Calculated properties

Task: estimate the AM05 result for GaAl2C (space group P63/mmc).
Answer: calculated band-gap energy 0.00 eV

Task: estimate the DFT-HSE06 result for MgO (space group R3m).
Answer: calculated band-gap energy 5.25 eV
In the lab, MgO (Fm-3m) shows a band gap of 7.7 eV (direct, optical).

Q: What does DFT-HSE06 give for Pt₅CuP (space group P4/mmm) (+0.75% isotropic strain within the (001) plane)?
A: The calculated band-gap energy is 0.00 eV.

Q: What does DFT-PBEsol give for NpBi₂ (space group Cmce)?
A: The calculated band-gap energy is 0.00 eV.

Q: What does DFT-HSE06 give for LiScRhSb (space group F-43m)?
A: The calculated band-gap energy is 1.18 eV.

Task: estimate the r²SCAN+D3(BJ) result for GeSe2 (space group R-3m).
Answer: calculated band-gap energy 0.00 eV
Measurements on GeSe2 (amorphous) find an optical gap of 2.2 eV (optical absorption).

Task: estimate the DFT-HSE06 result for D03 Mn₃Si.
Answer: calculated band-gap energy 0.00 eV
As measured, it has a band gap of 0 eV (a metal, no gap).

Q: What does LDA (VWN) give for PbSrTi₂O₆ (space group P4/mmm)?
A: The calculated band-gap energy is 1.83 eV.
Experiment gives Pb0.5Sr0.5TiO3 (alloy) an optical gap of 3.55 eV (film).

Q: What does TPSS give for Nb5Mn (space group P4/mmm)?
A: The calculated band-gap energy is 0.00 eV.

Q: What does DFT-HSE06 give for MoZrTiSe₆ (space group Cm)?
A: The calculated band-gap energy is 0.00 eV.

Q: What does DFT-PBEsol give for Sr₃PbCu₂O₆ (space group P-1) (ordering with P-1 symmetry, 39% of pairs unlike)?
A: The calculated band-gap energy is 0.00 eV.

Q: What does DFT-HSE06 give for B₄P₃Bi (space group Amm2)?
A: The calculated band-gap energy is 0.54 eV.

Q: What does GW (G0W0@PBEsol) give for ZrSnS₄ (space group P-4m2)?
A: The calculated band-gap energy is 1.79 eV.

Q: What does DFT-r2SCAN give for Zn₂Ni₁₂CuAg (space group Cmmm) (-2.25% isotropic strain within the (001) plane)?
A: The calculated band-gap energy is 0.00 eV.

Task: estimate the DFT-HSE06 result for ZrRhCuIn (space group F-43m).
Answer: calculated band-gap energy 0.00 eV

Task: estimate the DFT-PBEsol result for NpSi₂ (space group C2/c) (under biaxial strain of +4.5% in the (001) plane, other dimensions fixed).
Answer: calculated band-gap energy 0.00 eV

Q: What does HISS give for Rb₂PuCl₆ (space group P-3m1)?
A: The calculated band-gap energy is 3.85 eV.

Task: estimate the HSE03 result for Sn₂Te (space group Cmcm).
Answer: calculated band-gap energy 0.00 eV

Q: What does HSE06+D3(BJ) give for C₁₅H₁₅N₃O₂ (space group P-1)?
A: The calculated band-gap energy is 2.00 eV.

Q: What does DFT-r2SCAN give for ZrCo2Al (space group Fm-3m)?
A: The calculated band-gap energy is 0.00 eV.

Task: estimate the r²SCAN+rVV10 result for AgNi8CuSn2 (space group P3m1).
Answer: calculated band-gap energy 0.00 eV

Task: estimate the DFT-r2SCAN result for Fe6CoPt2Ni3 (space group P4mm).
Answer: calculated band-gap energy 0.00 eV

Q: What does HSEsol give for Al (space group Im-3m)?
A: The calculated band-gap energy is 0.00 eV.
As measured, Al (phase not stated) has a band gap of 0 eV (a metal, no gap).

Q: What does DFT-r2SCAN give for InGaMgS₄ (space group R3m)?
A: The calculated band-gap energy is 1.22 eV.

Task: estimate the DFT-PBEsol result for Pd₂Ge (space group P4/nmm) (-1.2% isotropic strain within the (001) plane).
Answer: calculated band-gap energy 0.00 eV

Task: estimate the evGW0@PBEsol result for B₂F₃I₃ (space group P-6) (at 1 GPa).
Answer: calculated band-gap energy 4.83 eV

Task: estimate the DFT-r2SCAN result for GaBN2 (space group P-4m2) (+1% uniaxial strain along [110]).
Answer: calculated band-gap energy 3.55 eV

Task: estimate the DFT-PBEsol result for Zr6CuGa2 (space group P-62m).
Answer: calculated band-gap energy 0.00 eV

Q: What does LMBJ give for RbSbSeTe (space group R3m) (lattice fixed to that of KSbSeTe)?
A: The calculated band-gap energy is 1.15 eV.

Q: What does DFT-HSE06 give for K₂TaBr₆ (space group Fm-3m) (uniaxial strain ∥ [110]: -1.2%)?
A: The calculated band-gap energy is 0.00 eV.

Task: estimate the DFT-HSE06 result for MgAl2O4 (space group R3m) (-3.6% uniaxial strain along [11-20]).
Answer: calculated band-gap energy 6.63 eV

Q: What does DFT-PBEsol give for Mg2LuSbO6 (space group C2/m)?
A: The calculated band-gap energy is 2.44 eV.